First-principles data

HfGeTi$_{2}$O$_{8}$ (space group Pmm2); r²SCANh; calculated band gap: 3.69 eV
low quartz (silicon(IV) oxide), (0001) biaxial strain, ε$_{∥}$ = +2%, ε$_{⊥}$ = 0; GGA-PBEsol; calculated band gap: 5.60 eV; vs lab value: unstrained SiO2 (hexagonal, P3121): band gap 8.9 eV (direct)
Li2CuAs (space group Fm-3m), on the lattice of Li2NaAs; PBE+D4; calculated band gap: 0.00 eV
InBP$_{2}$ (space group P-4m2); HSE06@PBE; calculated band gap: 0.76 eV
ordered ZnS$_{0.5}$Se$_{0.5}$ (space group Cm), applied [001]–[010] shear of +1.8%; HSE06@PBE; calculated band gap: 2.76 eV
GeBiSbTe4 (space group C2/m, monoclinic), -0.5% biaxial strain in the (010) plane; DFT-LDA; calculated band gap: 0.00 eV; vs lab value: unstrained GeBiSbTe4 (trigonal, R-3m): band gap 0.2 eV
AlBSb$_{2}$ (space group C2/m); r²SCAN; calculated band gap: 0.00 eV
La$_{2}$CuTiO$_{6}$ (space group Fm-3m); RPBE; calculated band gap: 0.00 eV
MnP-type nickel monogermanide, applied [100]–[010] shear of +1.12%; GGA-PBE; calculated band gap: 0.00 eV
iron trigallide (space group P4$_{2}$/mnm), (001) biaxial strain, ε$_{∥}$ = +2.4%, ε$_{⊥}$ = 0; r²SCAN; calculated band gap: 0.62 eV
Sr$_{2}$CaHf$_{3}$O$_{9}$ (space group P4/mmm); HSE03; calculated band gap: 5.09 eV
NaLaSn$_{2}$O$_{6}$ (space group Fm-3m); HSE06@PBE; calculated band gap: 3.47 eV
rosiaite-type strontium metaantimonate; HSE06@PBE; calculated band gap: 4.46 eV; vs lab value: band gap 5.0 eV (powder, optical)
MgCd$_{2}$HgS$_{4}$ (space group P3m1); GGA-PBEsol; calculated band gap: 0.75 eV
anatase titanium(IV) oxide, -1% [110] uniaxial strain; SCAN; calculated band gap: 2.57 eV; vs lab value: unstrained TiO2 (anatase, I41/amd): band gap 3.2 eV
cadmium(II) carbonate (space group R-3c), lattice fixed to that of MgCO$_{3}$; PBE0@PBE; calculated band gap: 6.36 eV
In6AlSb2As5 (space group Cm); TPSS; calculated band gap: 0.00 eV
YNi$_{2}$Ge$_{2}$ (space group I4/mmm); GGA-PBE; calculated band gap: 0.00 eV
PtAl$_{3}$ (space group C2/m); DFT-LDA; calculated band gap: 0.00 eV
lanthanum yttriate (space group P3m1), uniaxially strained by +1.5% along [0001], zero transverse strain; HSE; calculated band gap: 5.54 eV
Ba$_{2}$HfO$_{4}$ (space group I4/mmm); GW (G0W0@PBE); calculated band gap: 4.69 eV
ZrWMo2N4 (space group P2/m), +1.5% uniaxial strain along [010]; r²SCAN; calculated band gap: 0.00 eV
Y$_{2}$AlGaN$_{4}$ (space group R3m); HSE; calculated band gap: 1.57 eV
CdZn5STe5 (space group P3m1); HSEsol; calculated band gap: 1.00 eV
InAlSb2 (space group P-4m2), +2% biaxial strain in the (110) plane; revTPSS; calculated band gap: 0.46 eV
MgFeCr$_{4}$O$_{8}$ (space group Imm2), +1.5% [100] uniaxial strain; GGA-PBEsol; calculated band gap: 0.00 eV
wurtzite aluminium arsenide (space group P6$_{3}$mc); revPBE; calculated band gap: 1.82 eV; vs lab value: AlAs (zinc blende, F-43m): band gap 2.15 eV (300 K, indirect)
BaCd2Sb2 (space group P-3m1), on the lattice of BaCd2As2; r²SCAN; calculated band gap: 0.68 eV
ordered Ge$_{0.5}$Si$_{0.5}$O$_{2}$ (space group P6$_{3}$); HSE; calculated band gap: 6.29 eV
Sr$_{3}$HfTi$_{2}$O$_{9}$ (space group P4/mmm), -1% biaxial strain parallel to (001); HSEsol; calculated band gap: 3.11 eV
zinc silicon nitride (space group R3m); GW (G0W0@PBE); calculated band gap: 1.99 eV
W$_{2}$MoReS$_{8}$ (space group P3m1), -2.4% biaxial strain parallel to (0001); PBE+D3(BJ); calculated band gap: 0.00 eV